DFT results

TiV3Te8 (space group #166), up-up-down magnetic order | r2SCAN+D3(BJ) | density of states within about 0.4 eV of the Fermi level: 0.581 states/eV per atom | spin polarisation near the Fermi level: 11.22 % | largest spin moment on one atom: 1.575 μB | energy relative to the parallel start: 39.45 meV per V atom
RuIrNi3Al5 (space group #2), P-1 configuration, 67% heteroatomic pairs | DFT-PBEsol | density of states within about 0.4 eV of the Fermi level: 0.550 states/eV per atom | shear modulus (Hill average): 73.22 GPa | Young's modulus (Hill average): 191.5 GPa | highest zone-centre vibration of the computed cell: 408.5 cm⁻¹ | energy relative to the Cm order: 1.181 meV/atom | Poisson's ratio (Hill average): 0.308
ScAuAl (space group P-62c), +1.6% biaxial strain in the (10-10) plane | AM05 | density of states within about 0.4 eV of the Fermi level: 0.486 states/eV per atom
Ba3Mn2FeO9 (space group #156) | BEEF-vdW | density of states within about 0.4 eV of the Fermi level: 0.454 states/eV per atom | spin polarisation near the Fermi level: 28.63 % | largest spin moment on one atom: 3.217 μB
MnRu4Pb3 (space group #139), +0.8% equibiaxial strain in (001) | DFT-HSE06 | density of states within about 0.4 eV of the Fermi level: 0.374 states/eV per atom | largest spin moment on one atom: 4.381 μB
Mn5Si3 (space group #193), +1% equibiaxial strain in (0001) | DFT-r2SCAN (remark: doubtful: the average over energy may be far from the value at the Fermi level itself, and can even change the other way) | density of states within about 0.4 eV of the Fermi level: 0.945 states/eV per atom
ScFeGe (space group #139), ferromagnetic order | WC | density of states within about 0.4 eV of the Fermi level: 0.603 states/eV per atom | spin polarisation near the Fermi level: -15.64 % | largest spin moment on one atom: 0.341 μB; vs expt.: ScFeGe (P-62m): ordered moment = 0.53 μB (for Fe, at 4 K, by neutron diffraction, on a single crystal)
Nb3SnTe6 (space group P6322) | r2SCAN+rVV10 | density of states within about 0.4 eV of the Fermi level: 0.469 states/eV per atom
ordered VPtSe2.5Te1.5 (space group #156), ferromagnetic order | rev-vdW-DF2 | density of states within about 0.4 eV of the Fermi level: 0.547 states/eV per atom | spin polarisation near the Fermi level: 62.97 % | largest spin moment on one atom: 1.479 μB
ordered Hf0.125Zr0.125Ti0.75N (space group #69), shear strain of +1.5% between the [100] and [010] directions | DFT-r2SCAN | density of states within about 0.4 eV of the Fermi level: 0.396 states/eV per atom | energy relative to the unstrained cell: 1.146 meV/atom | shear stress: 2.446 GPa
MoCo2Pt (space group I4/mmm), at 10 GPa | TPSS | density of states within about 0.4 eV of the Fermi level: 1.049 states/eV per atom | largest spin moment on one atom: 1.021 μB
HfRuGe (space group #62) | DFT (LDA) | density of states within about 0.4 eV of the Fermi level: 0.455 states/eV per atom
In12C2P3N (space group #1), -1.2% equibiaxial strain in (001) | DFT-PBEsol | density of states within about 0.4 eV of the Fermi level: 0.273 states/eV per atom | energy relative to the unstrained cell: 1.607 meV/atom | mean in-plane stress, positive in tension: -1.109 GPa
CsV2S2O (space group P4/mmm) | r2SCAN+D3(BJ)-ATM | density of states within about 0.4 eV of the Fermi level: 0.298 states/eV per atom | largest spin moment on one atom: 1.722 μB
InSb3Al4N8 (space group #160) | DFT-r2SCAN | density of states within about 0.4 eV of the Fermi level: 0.233 states/eV per atom
Pt3ZnPbSb (space group #11) | DFT-HSE06 | density of states within about 0.4 eV of the Fermi level: 0.301 states/eV per atom
Hf8Ni4As3P (space group Cm) | DFT-HSE06 | density of states within about 0.4 eV of the Fermi level: 0.434 states/eV per atom
NpGa6 (space group #123) | DFT-PBEsol (remark: doubtful) | density of states within about 0.4 eV of the Fermi level: 1.277 states/eV per atom
MgTaPtAu (space group #99) | vdW-DF3-opt2 | density of states within about 0.4 eV of the Fermi level: 0.582 states/eV per atom
B4Al3NAs6 (space group #160) | DFT-PBEsol | density of states within about 0.4 eV of the Fermi level: 0.103 states/eV per atom
SrLa3Mg4 (space group #141) | DFT-HSE06 | density of states within about 0.4 eV of the Fermi level: 0.875 states/eV per atom
AuIn2 (space group #62), +2% biaxial (010) strain at constant perpendicular cell length | SOGGA11 | density of states within about 0.4 eV of the Fermi level: 0.394 states/eV per atom
Cu4Ag2PdIn3Sn2 (space group #6), +1% uniaxial strain parallel to [001] | DFT-PBEsol | density of states within about 0.4 eV of the Fermi level: 0.357 states/eV per atom | energy relative to the unstrained cell: 0.121 meV/atom | uniaxial stress, positive in tension: 0.396 GPa
C26H12Cl4GaSe14 (space group #11), same cell size and shape as C26H12Cl4GaS14 | rVV10 | density of states within about 0.4 eV of the Fermi level: 0.054 states/eV per atom
FeB-type ZrSi | DFT-PBEsol | density of states within about 0.4 eV of the Fermi level: 0.306 states/eV per atom
Ba4AgAu2Bi (space group #166) | HSE12s | density of states within about 0.4 eV of the Fermi level: 0.514 states/eV per atom
LaSc3Co4Ge2Si2 (space group I4mm) | DFT-r2SCAN | density of states within about 0.4 eV of the Fermi level: 0.668 states/eV per atom
Cu4Ni2SiGeO10 (space group Cm) | OFR2 | density of states within about 0.4 eV of the Fermi level: 0.292 states/eV per atom | spin polarisation near the Fermi level: 5.53 % | largest spin moment on one atom: 1.597 μB
CoIrAl (space group #216), spin spiral with a rotation angle of 120° | DFT-PBEsol | density of states within about 0.4 eV of the Fermi level: 1.132 states/eV per atom | largest spin moment on one atom: 1.636 μB | energy relative to the parallel start: 148.5 meV per Co atom
BaTa4O6 (space group P4/mmm) | DFT (LDA) | density of states within about 0.4 eV of the Fermi level: 0.213 states/eV per atom
Ti3WSe3Te5 (space group #156) | rev-vdW-DF2 | density of states within about 0.4 eV of the Fermi level: 0.571 states/eV per atom
FePdSb (space group #129), spin spiral with a rotation angle of 90° | DFT-r2SCAN | density of states within about 0.4 eV of the Fermi level: 0.657 states/eV per atom | largest spin moment on one atom: 3.014 μB